Calculated properties

PBEsol run on TiPt3Si3Ge (space group Pm), -2% uniaxial strain along [010] finished: computed bandgap energy = 0.00 eV
RPBE run on Hg1 Mn1 O4 Pb2 (space group P4/mmm), at 5 GPa finished: maximum local spin moment = 2.474 Bohr magnetons
PBE run on K1 Li1 Nb2 O6 (space group R32) finished: computed minimum direct energy gap = 2.013 eV
SevenNet-l3i5 (machine-learned potential) run on Mo1 O12 W3 (space group P4), -3% uniaxial strain along [001] finished: energy relative to the unstrained structure = 9.288 meV per atom, applied uniaxial stress (σ > 0 for tension) = -7.815 GPa
PBE+D3(BJ) run on HfMoS4 (space group P2/m) finished: mean density of states in a window of roughly ±0.2 eV centred on EF = 0.562 states/eV per atom
r2SCAN run on TaTiSi2 (space group Cmmm) finished: volume per atom = 15.1 Å³/atom
PBE+U run on Co1 In1 O6 Sr3 (space group R-3c) finished: volume per atom = 13.8 Å³/atom
PBE+D3(BJ) run on 6H-SiC (space group P6_3mc), started as P63mc (remark: doubtful: it includes the strain energy of another functional's geometry) finished: enthalpy of formation = -0.30 eV per atom; vs expt.: formation enthalpy -65.2 kJ/mol (6H, 298 K)
PBE run on Cu1 Se3 (space group P4/mmm) finished: enthalpy of formation = 0.15 eV per atom
PBEsol run on α-Ta2C, -2.4% biaxial strain in the (0001) plane finished: volume per atom = 13.2 Å³/atom; vs expt.: unstrained Ta2C (P-3m1): volume 13.77 Å³/atom (293 K, diffraction)
revPBE run on Ag1 Co1 (space group P-6m2) finished: volume per atom = 15.0 Å³/atom
PBE run on Fe1 Ni9 Pt2 (space group Cmmm) finished: mean density of states in a window of roughly ±0.4 eV centred on EF = 1.287 states/eV per atom, spin polarisation near the Fermi level = -56.03 %, maximum local spin moment = 2.920 Bohr magnetons
LAK run on Ge1 Si1 W1 (space group Cmcm), +2% biaxial strain in the (010) plane, other dimensions held (remark: doubtful) finished: mean density of states in a window of roughly ±0.2 eV centred on EF = 0.094 states/eV per atom
PBE0@PBE run on Cs2 Hg1 O2 (space group I4/mmm), -1% biaxial strain in the (001) plane finished: computed minimum direct energy gap = 4.348 eV
PBEsol run on Mo2 S1 Se3, 2D form (remark: doubtful) finished: VBM depth below vacuum = 5.63 eV
PBEsol run on Cu1 In1 Pb2 (space group P4/mmm), on the lattice of Pt2CuIn finished: computed bandgap energy = 0.00 eV
PBEsol run on Bi1 In1 Se3, 2D form, +0.75% biaxial strain in its plane finished: average distance from each atom to its closest neighbor = 2.786 Å, distance between the outermost atomic planes = 6.594 Å, minimum first-shell coordination distance d_min of Se = 2.670 Å, maximum distance from Se to its first-shell neighbors = 3.049 Å
PBEsol+U run on O4 Ti1 V1 (space group I-4m2), started as F222 finished: net magnetization = 0.17 μB/atom
LDA run on Al1 As4 In3 (space group P-43m) finished: min. optical phonon freq. at Γ (imag. as negative) = 48.62 cm-1
LDA run on Ga2 In3 Sb5 (space group R3m) finished: enthalpy of formation = -0.09 eV per atom
PBE run on Co1 Ga12 Pr4 (space group Im-3m) finished: lattice constant a = 8.809 Å
PBE run on Al4 Ba1 Si3 (space group P4/mmm) finished: ρ = 3.144 g/cm3, average distance from each atom to its closest neighbor = 2.689 Å, lattice constant a = 4.345 Å, c lattice constant = 9.219 Å, average distance from the Al site to its 11 nearest neighbors = 3.009 Å
PET-OMAD-S (machine-learned potential) run on Ge5 Pb1 Si4 (space group I-4m2), +2% biaxial strain in the (001) plane finished: volume per atom = 23.4 Å³/atom
optB88-vdW run on BiGaSe2Te (space group Cm) finished: electron band mass = 0.32 mₑ
HSE06@PBE run on Ba1 O3 Sr2 (space group P-3m1), -2% uniaxial strain along [0001] finished: computed bandgap energy = 4.29 eV
PBEsol run on C4 Hf1 Mo2 Zr1 (space group C2/m), -1.6% biaxial strain in the (001) plane finished: volume per atom = 10.9 Å³/atom
PBE run on Pb2 S3 Se1 Sn2 (space group R3m), +3.6% shear strain between [0001] and [1-100] finished: computed minimum direct energy gap = 0.477 eV
HSE06@PBE run on zinc-blende ZnS (space group F-43m), -1% uniaxial strain along [111] finished: computed minimum direct energy gap = 3.374 eV; vs expt.: unstrained ZnS (zinc blende, F-43m): band gap 3.68 eV (direct, bulk)
PET-OMat-S (machine-learned potential) run on Co1 O2 Pt1 (space group R-3m), -1.5% uniaxial strain along [11-20] finished: energy relative to the unstrained structure = 2.068 meV per atom, applied uniaxial stress (σ > 0 for tension) = -4.185 GPa
PBE run on Bi1 Sb1 Se3, 2D form finished: average distance from each atom to its closest neighbor = 2.816 Å, distance between the outermost atomic planes = 6.987 Å, lattice constant a = 4.115 Å, b-axis length = 7.177 Å, mean radius of the first coordination shell around the selenium site = 2.960 Å
PBEsol run on Ge4C (space group Imma) finished: mean density of states in a window of roughly ±0.2 eV centred on EF = 0.183 states/eV per atom
PBEsol run on cubic BaTiO3, -1.5% biaxial strain in the (110) plane finished: volume per atom = 12.4 Å³/atom; vs expt.: unstrained BaTiO3 (Pm-3m): volume 12.89 Å³/atom (diffraction)